Computed values

titanium orthosilicate (No. 113) was studied in DFT-PBE, where its formation enthalpy equals -2.7 eV/atom.
WHfIr2O8 (No. 47) was studied in MACE-MPA-0 (machine-learned potential), where its bulk modulus equals 222 GPa.
Zr2Nb6C3N5 (P3m1) (+1.5% biaxial strain in the (0001) plane) was studied in DFT-PBE, where its mean atomic volume equals 12 A^3/atom.
2H-indium arsenide was studied in PET-OMAD-S (machine-learned potential), where its G_VRH equals 24.31 GPa, its aggregate Young's modulus Y (VRH) equals 63.15 GPa, its elastic stiffness coefficient c11 equals 86.50 GPa, its elastic stiffness coefficient c12 equals 39.99 GPa, its elastic stiffness coefficient c13 equals 29.89 GPa and its elastic stiffness coefficient c33 equals 98.68 GPa. Measurements on InAs (F-43m) find a shear modulus of 29.5 GPa (isotropic average of measured elastic constants) and a Young's modulus of 76 GPa (polycrystal).
Pd2Si (P63/mmc) (at 16 GPa) was studied in rev-vdW-DF2, where its mean atomic volume equals 13 A^3/atom. Measurements on Pd2Si (P-62m) at ambient pressure find a volume of 13.94 Å³/atom (diffraction).
Rb2NaSbCl6 (Fm-3m) (on the lattice of Rb2CuSbCl6) was studied in optB88-vdW, where its hole effective mass mh* harmonically averaged over directions equals 1.948 m₀.
NaLiNb2O6 (R3) was studied in WC (remark: doubtful: it includes the strain energy of another functional's geometry), where its formation enthalpy equals -2.6 eV/atom.
Within DFT-PBEsol, CoAgAl2 (No. 123) (-1% (001) biaxial strain) is found to have an out-of-plane strain ε⊥ for the (001) orientation of 1.713 %.